Compound	Symmetry	Case	Method	Remark	Highest optical phonon frequency at Γ [cm^-1]	lab value
Ag2GaBO4	I-4	+1.5% biaxial strain in the (001) plane, other dimensions held	DFT (r2SCAN)	without LO-TO splitting	858	-
RhCaN	P4₂/mmc, #131	-	PET-OMAD-S (machine-learned potential)	without LO-TO splitting	811	-
Ga₂La₃	I4/mmm, #139	ε_biax = +3% in the (001) plane	HSEsol	without LO-TO splitting	124	-
Co₂CaSi₂	I4/mmm, #139	+1% [110] uniaxial strain	MACE-MPA-0 (machine-learned potential)	without LO-TO splitting	333	-
rhombohedral graphite (C)	-	external pressure of 4.5 GPa	optPBE-vdW	doubtful: the k-mesh, or the interpolation on it, may be too coarse; without LO-TO splitting	1554	C (diamond, Fd-3m) at ambient pressure: highest zone-centre phonon = 1332 cm⁻¹ (single crystal, Raman)
AlZn₂Ca₂	Immm, #71	-	DFT-LDA	without LO-TO splitting	318	-
1T-SnS₂	-	shear strain of +1.5% between the [0001] and [11-20] directions	r2SCAN+D3(BJ)	without LO-TO splitting	345	unstrained SnS2 (P-3m1): highest zone-centre phonon = 339 cm⁻¹ (single crystal, room-temperature far-infrared reflectivity)
TaAsO	P2₁/c, #14	-	DFT (PBEsol)	without LO-TO splitting	633	-
AlB4N5	I-4m2	-1.5% biaxial strain in the (001) plane	DFT (r2SCAN)	without LO-TO splitting	1240	-
Sb₂O₅	Fdd2, #43	ε_biax = +1% in the (001) plane	DFT (r2SCAN)	without LO-TO splitting	898	-
InSbS₃	Cmc2₁, #36	in the InAsS₃ lattice	rVV10	without LO-TO splitting	319	-
Nb3Mo5	C2	-	DFT (PBEsol)	without LO-TO splitting	263	-
AlGa₂P₂Sb	I-4m2, #119	-	PET-OMat-S (machine-learned potential)	without LO-TO splitting	400	-
AlIn₄Sb₅	I-4m2, #119	-	PET-OMAD-S (machine-learned potential)	without LO-TO splitting	303	-
HgBe₃S₄	Cmmm, #65	-	PET-OMat-S (machine-learned potential)	without LO-TO splitting	427	-
MgCd2Sn2Se5	R3m	-	DFT (PBEsol)	without LO-TO splitting	242	-
T′-CuLa₂O₄	I4/mmm, #139	ε_biax = +2% in the (110) plane	DFT (PBEsol)	without LO-TO splitting	471	unstrained CuLa2O4 (Cmce): highest zone-centre phonon = 684 cm⁻¹ (10 K, infrared reflectance with Kramers-Kronig analysis)
CuPd₃Ca₂	R-3m, #166	-	DFT (PBEsol)	without LO-TO splitting	252	-
SnCo	P2₁/m, #11	-	hybrid DFT (HSE06)	without LO-TO splitting	245	-
CrRb₂Br₄	I4/mmm, #139	-	DFT (r2SCAN)	without LO-TO splitting	216	-
Co₂Ca₂BSi	Immm, #71	ε_biax = -3% in the (100) plane	PET-OMAD-S (machine-learned potential)	without LO-TO splitting	875	-
Ru2Ga2Ge	P-3m1	-	MACE-MPA-0 (machine-learned potential)	without LO-TO splitting	232	-
GaZnYMg	F-43m, #216	-	hybrid DFT (HSE06)	without LO-TO splitting	211	-
Pd₈Mo	I4/mmm, #139	-	EAM (force field)	without LO-TO splitting	189	-